DFT results

At the HSE06@PBE level, rock-salt magnesium monosulfide [Fm-3m] (+0.75% biaxial strain in the (111) plane) shows a calculated band gap of 3.80 eV.
According to PBE+U, trigonal LuZnKH6 [P3m1] has a calculated band gap of 1.10 eV.
According to DFT (LDA), orthorhombic ordered W0.5Mo0.5Si2 [Cmmm] has a calculated band gap of 0.00 eV.
According to r2SCAN+rVV10, CoSe [P63mc] (at 3 GPa) has a calculated band gap of 0.00 eV.
At the DFT (r2SCAN) level, Hf3Ti2MoN6 [Pm] (-2.4% biaxial strain in the (010) plane, other dimensions held) shows a calculated band gap of 0.00 eV.
According to DFT-PBEsol, tetragonal GaYN2 [P-4m2] has a calculated band gap of 0.33 eV.
According to HSEsol, hexagonal ReVS2Te2 [P-6m2] has a calculated band gap of 0.00 eV.
According to HSE03, orthorhombic NaGe3P3 [Pmc21] (-3% biaxial strain in the (001) plane) (remark: doubtful: the step to a band edge, which was taken from another method's bands, may not hold here) has a calculated band gap of 1.59 eV. When unstrained NaGe3P3 (Pmc21) is measured, the optical gap is 2.06 eV (at an unstated temperature, by diffuse reflectance).
According to GFN1-xTB (tight binding), trigonal ordered W0.25Mo0.75S1.75Se0.25 [P3m1] (-3% uniaxial strain along [1-100]) (remark: doubtful: it relaxed to a cell whose proportions differ from the given one's by over 8%) has a calculated band gap of 0.59 eV.
At the DFT-PBEsol level, GeC3O8 [C2] (on the lattice of SiC3O8) shows a calculated band gap of 4.32 eV.
At the DFT-PBEsol level, monoclinic Au3PtZrLu [Cm] shows a calculated band gap of 0.00 eV.
At the HSE06@PBE level, rhombohedral ordered Zn0.5Cd0.5Ge0.5Si0.5O3 [R3] (+1% uniaxial strain along [0001]) shows a calculated band gap of 4.14 eV.
At the hybrid DFT (HSE06) level, cubic perovskite potassium metaniobate (+3% biaxial strain in the (001) plane, other dimensions held) shows a calculated band gap of 2.52 eV.
According to GW (G₀W₀@PBE), trigonal ZnCdMgTe3 [P3m1] has a calculated band gap of 1.91 eV.
At the HSEsol+SOC level, rhombohedral ordered Sc0.5Al0.5N [R-3m] shows a calculated band gap of 1.83 eV.
At the GW (G₀W₀@PBE) level, aluminium antimonide shows a calculated band gap of 1.68 eV. Measurements on it find a band gap of 1.6 eV (300 K).